First-principles data

WMoTe4 in P-6m2, -2.4% biaxial strain in the (0001) plane, other dimensions held / HSE06@PBE / computed band gap 0.99 eV
Cd8S5Se3 in No. 6, +0.5% uniaxial strain along [001] / LDA / computed band gap 0.67 eV
8H-ZnS in P63mc / HSE06@PBE / computed band gap 3.34 eV; vs experimental value: band gap 3.83 eV (8H)
Zr3Si3N8 in No. 6, on the lattice of Ge3Si3N8 / HSE06@PBE / computed band gap 3.25 eV
Pb5S3Se2 in R-3m, +4.5% biaxial strain in the (0001) plane / HSE06 / computed band gap 0.27 eV
ZrBa2Te4 in No. 139, -2.4% biaxial strain in the (001) plane, other dimensions held / GGA-PBE / computed band gap 0.00 eV
SrLi4 in No. 194, -2.4% uniaxial strain along [0001] / WC / computed band gap 0.00 eV
SnSi3O8 in No. 12 / PBEsol+D3(BJ) / computed band gap 3.14 eV
HfSn2GeN4 in No. 8, +0.75% uniaxial strain along [100] / HSE06@PBE / computed band gap 1.93 eV
CdBeSeTe in Pmm2 / GGA-PBE / computed band gap 0.95 eV
ZrBr4 in P2/c, +1.5% biaxial strain in the (001) plane / HSE06@PBE / computed band gap 4.21 eV
NaGe3P3 in No. 26 / PBE+D3 / computed band gap 1.14 eV; vs experimental value: band gap 2.06 eV (powder, diffuse reflectance)